## ordered ReS0.5SeTe0.5 [P-1, #2], two-dimensional crystal, thickness of 2 layers
rVV10 results
directionally averaged hole effective mass (harmonic mean): 0.941 m0

## ordered Cd2Se0.5S0.5Po [I-4, #82]
r²SCAN+rVV10 results
cell volume per atom: 32 Å³ per atom

## Ba2TiS3Se [Immm, #71]
r2SCAN results
formation enthalpy: -2.0 eV atom⁻¹

## SnGe4C [Cm, #8], (010) surface, film 5.7 angstroms in thickness
r2SCAN results
⟨dNN⟩: 2.180 Å
film thickness (nucleus to nucleus): 5.036 Å
closest atom–atom distance: 1.879 Å

## α-PbO2-type GeO2
r2SCAN results
calculated Eg: 2.7 eV
expt.: GeO2 (rutile, P42/mnm): band gap 4.6 eV (single crystal, spectroscopic ellipsometry)

## ScBiS3 [P21/m, #11], (100) surface, film 12.2 angstroms in thickness
PBEsol results
surface energy σ: 0.6 J/m²

## SrAg4In8 [C2/m, #12], neutral vacancy on the In sublattice (14-fold site), periodic cell with 26 atoms
r²SCAN+SOC results
density of electronic states g(E) within roughly 0.4 eV on either side of the Fermi level: 0.330 states/eV per atom

## Sc5C [R-3m, #166], (11-20) surface, film 9.8 angstroms in thickness
r2SCAN results
⟨dNN⟩: 2.638 Å
film thickness (nucleus to nucleus): 8.182 Å
closest atom–atom distance: 2.143 Å

## ZnVO3 [Cmcm, #63]
PBEsol+SOC results
calculated Eg: 0.7 eV

## ordered FeAsTe0.25Se0.75 [P1, #1]
PET-OMat-S (machine-learned potential) results
cell volume per atom: 17 Å³ per atom

## Y3PdNiCuAl3 [P3, #143], neutral vacancy on the Y sublattice, vs. pure elements, 27 atoms/cell
PBEsol results
formation energy E_f: 3.5 eV

## LaY5AsP5 [P1, #1]
PBEsol results
density of electronic states g(E) within roughly 0.4 eV on either side of the Fermi level: 0.142 states/eV per atom
ΔE_mix vs. C2/m LaY5As6 and C2/m LaY5P6: 2.113 meV atom⁻¹

## tetrataenite (FeNi), (110) surface, film 10.5 angstroms in thickness
LDA results
net spin moment: 1.7 μ_B/atom

## NaSr3Sb2H [Immm]
r2SCAN results
electron effective mass m*: 0.69 m0

## Y3BiTe2 [C2/m, #12], (100) surface, film 12.3 angstroms in thickness
r2SCAN results
density of electronic states g(E) within roughly 0.2 eV on either side of the Fermi level: 0.514 states/eV per atom

## WAl12 [Im-3, #204], Si on the W site, 1-in-4 replacement
r2SCAN results
substitutional energy: 2.6 eV